Calculated properties

Within vdW-DF-cx, anatase (titanium(IV) oxide) is found to have a volume of 11.4 Å³/atom. As measured, it has a volume of 11.17 Å³/atom (diffraction).

CuW [P4/nmm, no. 129] was studied in EAM (force field) (remark: doubtful: it relaxed to a cell whose proportions differ from the given one's by over 8%), where its volume equals 14.5 Å³/atom.

Within GGA-PBE, MoAlN<sub>2</sub> [P-3m1, no. 164] (at a pressure of 6 GPa) is found to have a volume of 9.1 Å³/atom.

Within GGA-PBEsol, indium orthotantalate [I4<sub>1</sub>/amd, no. 141] is found to have a volume of 12.2 Å³/atom. In experiments on InTaO4 (P2/c), the volume is 11.98 Å³/atom (diffraction).

Within PET-OMat-S (machine-learned potential), Pd2Si [P63/mmc] (at 10 GPa) is found to have a volume of 13.7 Å³/atom. Measurements on Pd2Si (P-62m) at ambient pressure find a volume of 13.94 Å³/atom (diffraction).

Ge3Hf3N8 [P-6] was studied in DFT-LDA, where its volume equals 14.3 Å³/atom.

Within GGA-PBE, Mo<sub>2</sub>WTa<sub>2</sub> [I4mm, no. 107] (under biaxial strain of -1.5% in the (001) plane) is found to have a volume of 16.3 Å³/atom.

Within PET-OMAD-S (machine-learned potential), AlGaInLuO<sub>6</sub> [Cm, no. 8] (under uniaxial strain of +1.2% in the [010] direction) is found to have a volume of 11.4 Å³/atom.

Within GGA-PBE, TiSnPb<sub>2</sub>O<sub>6</sub> [P4/mmm, no. 123] is found to have a volume of 13.3 Å³/atom.

B2NP [P3m1] (at 3 GPa) was studied in GFN1-xTB (tight binding), where its volume equals 9.5 Å³/atom.

Within GGA-PBEsol, trimagnesium diarsenide [Pn-3m, no. 224] is found to have a volume of 23.4 Å³/atom. Experiment gives it a volume of 22.70 Å³/atom (diffraction).

Within PET-OMAD-S (machine-learned potential), Ti<sub>4</sub>WC<sub>5</sub> [R-3m, no. 166] is found to have a volume of 9.9 Å³/atom.

Within MACE-MPA-0 (machine-learned potential), Zr<sub>7</sub>C<sub>3</sub>N<sub>4</sub> [C2/m, no. 12] (under biaxial strain of -1.6% in the (001) plane) is found to have a volume of 12.3 Å³/atom.

Within GGA-PBEsol, Ba2RuTaO6 [P4/mmm] (+3% biaxial strain in the (001) plane) is found to have a volume of 13.8 Å³/atom.

Within RPBE, ordered Ga<sub>0.5</sub>Al<sub>0.5</sub>P [P-4m2, no. 115] is found to have a volume of 21.6 Å³/atom.

In2Ga3AlAs6 [P3m1] (+0.5% biaxial strain in the (0001) plane) was studied in DFT-LDA, where its volume equals 24.2 Å³/atom.